Mo (Im-3m), (110) surface, 6.7 Å film
functional: DFT (r2SCAN)
workfunction: 4.70 eV
measured: work function 4.95 eV ((110) face)

lead (Pb), slab cut parallel to the (0001) plane, about 12 Å thick, with Li for the outermost Pb
functional: PW91
workfunction: 3.21 eV

Re$_2$AlB$_2$ (Cmmm, no. 65), (110) surface plane, 8.8 Å film
functional: DFT (r2SCAN)
workfunction: 4.82 eV

titanium nitride (TiN), (110) surface plane, 17.8 Å film
functional: DFT (r2SCAN)
workfunction: 2.97 eV
measured: TiN (Fm-3m): work function 4.7 eV

carbon (C), $\mathrm{N_{C}}$ in a sheet, under +1.5% of biaxial strain in its plane, 5.56% N
functional: hybrid DFT (HSE06)
remark: doubtful: the k-mesh, or the interpolation on it, may be too coarse
workfunction: 3.67 eV

C11b NbSi2 (I4/mmm), (001) surface, 8.2 Å film
functional: PW91
workfunction: 4.23 eV
measured: NbSi2 (P6222): work function 4.34 eV

FeCoNi (Imm2, no. 44), (010) surface plane, 8.8 Å film
functional: DFT (r2SCAN)
workfunction: 4.48 eV

PdNiGe (P4/nmm, no. 129), (100) surface plane, 7.2 Å film
functional: DFT-PBE
workfunction: 4.43 eV

NbMnGe4, (100) film, about 8 Å thick ({001} on the underlying tetragonal axes), with Pb for the outermost Ge
functional: WC
workfunction: 4.31 eV

HfNi$_4$As$_2$ (P4$_2$/mnm, no. 136), (001) surface plane, 9.4 Å film
functional: DFT-PBEsol
workfunction: 4.63 eV

PtNi$_5$ (Cmmm, no. 65), (100) surface plane, 7.2 Å film
functional: DFT-PBE
workfunction: 4.97 eV

Ni$_2$Cu$_5$ (C2/m, no. 12), (100) surface plane, 7.9 Å film
functional: AM05
workfunction: 4.39 eV